Computed values

ordered Sr2Ir2GaSn0.5Ge0.5 (space group I4mm, #107) was studied in SCAN, where its calculated bandgap energy equals 0.00 eV.
Within GGA-PBEsol, Ni4Co5Rh (space group P3m1, #156) (-2.25% equibiaxial strain in (0001)) is found to have a lattice parameter a of 2.443 Å, a c lattice constant of 20.28 Å, a calculated density of 10.02 g/cm3, a mean distance to the closest neighbouring atom of 2.429 Å, a distance from nickel to the closest atom in its first coordination shell of 2.432 Å and a longest center-to-vertex distance in the Ni coordination polyhedron of 2.596 Å.
Within r2SCAN+D3(BJ), V2CAs2 (space group R-3m, #166) (-1.5% equibiaxial strain in (0001)) (remark: doubtful: the average over energy may be far from the value at the Fermi level itself, and can even change the other way) is found to have an electronic density of states near the Fermi level (within about 0.2 eV) of 0.726 states/eV per atom.
SnCaI4 (space group C2/m, #12) was studied in DFT-LDA, where its effective mass of electrons equals 0.36 m0.
Within HSE, SnFeLaN (space group P4/nmm, #129) (moments aligned ferromagnetically) is found to have a calculated bandgap energy of 0.00 eV.
Within PBEsol+DMFT, Ir4MnMo3 (space group Cmmm, #65) is found to have a calculated bandgap energy of 0.00 eV.
Measurements on CaSc2O4 (Pnma) find a = 9.65, b = 3.16, c = 11.2 Å (diffraction, on the paper's own axes) and a density of 3.89 g/cm³. calcium scandate (space group Pnma, #62) was studied in r²SCAN, where its lattice parameter a equals 9.465 Å, its b lattice parameter equals 3.147 Å, its c lattice constant equals 11.13 Å, its calculated density equals 3.887 g/cm3, its mean distance to the closest neighbouring atom equals 2.144 Å and its distance from scandium to the closest atom in its first coordination shell equals 2.063 Å.
Within r2SCAN+SOC, In2Ru (space group P4/mmm, #123) is found to have a calculated bandgap energy of 0.00 eV.
Sn4AuAg2 (space group C2/m, #12) was studied in GGA-PBEsol, where its heat of formation equals -0.07 eV per atom.
Within HSE, CoTaGe2 (space group P4/nmm, #129) is found to have a heat of formation of -0.14 eV per atom.
Ga5Sr5Si (space group P-6m2, #187) was studied in vdW-DF, where its electronic density of states near the Fermi level (within about 0.4 eV) equals 0.360 states/eV per atom.
Within DFT-LDA, IrLa6O12 (space group R-3, #148) (+3% equibiaxial strain in (0001)) is found to have a magnetic moment of 0.16 μB per atom.
InGeSb (space group R3m) was studied in GGA-PBEsol, where its calculated density equals 6.572 g/cm3, its mean distance to the closest neighbouring atom equals 2.844 Å, its lattice parameter a equals 3.969 Å, its c lattice constant equals 17.18 Å and its average distance from the Sb site to its 3 nearest neighbors equals 2.758 Å.
Within HSE, ordered CdGe0.5Si0.5N2 (space group I-42m, #121) (same cell size and shape as Zn2GeSiN4) is found to have a calculated lowest direct bandgap of 2.709 eV.
Experiment gives U3O8 (C222) a volume of 15.08 Å³/atom (diffraction). U3O8 (space group Cmmm) was studied in MS1, where its average volume per atom equals 15.1 A^3/atom.
Ge3Si6C (space group R3m, #160) (+1% equibiaxial strain in (0001)) was studied in HLE17, where its electronic density of states near the Fermi level (within about 0.2 eV) equals 0.039 states/eV per atom.
Within r2SCAN+D4, Zn3Au5 (space group P4/mmm, #123) (+0.5% equibiaxial strain in (001)) is found to have an average volume per atom of 16.0 A^3/atom.
Co7LuCa2P3 (space group I-4m2, #119) was studied in HSE (remark: doubtful: the cell isn't fully relaxed), where its electronic density of states near the Fermi level (within about 0.4 eV) equals 0.183 states/eV per atom, its spin polarization ratio near the Fermi energy equals -18.78 % and its maximum atom-resolved spin moment equals 2.120 μ_B.
Co2BaGe (space group P6_3/mmc, #194) (at a pressure of 6 GPa) was studied in r²SCAN, where its electronic density of states near the Fermi level (within about 0.2 eV) equals 0.331 states/eV per atom, its spin polarization ratio near the Fermi energy equals -15.48 % and its maximum atom-resolved spin moment equals 1.703 μ_B.
Li4SnSiS6 (space group P1) (+1.5% uniaxial strain along [100]) was studied in HSE, where its calculated lowest direct bandgap equals 3.620 eV, its median energy of optical transitions equals 7.943 eV, its energy relative to the unstrained structure equals 0.693 meV per atom and its σ (uniaxial, tension positive) equals 0.760 GPa.
LaSeH (space group P-6m2, #187) was studied in HSE, where its calculated bandgap energy equals 2.68 eV.
Li4RhO4 (space group I4/m) was studied in GGA-PBEsol, where its magnetic moment equals 0.33 μB per atom.
Zn2Au2Ca3Sb4 (space group P-3m1, #164) was studied in MACE-MPA-0 (machine-learned potential), where its average volume per atom equals 26.1 A^3/atom.
Zn4RhSc5 (space group P4/mmm, #123) was studied in r²SCAN, where its electronic density of states near the Fermi level (within about 0.2 eV) equals 0.716 states/eV per atom.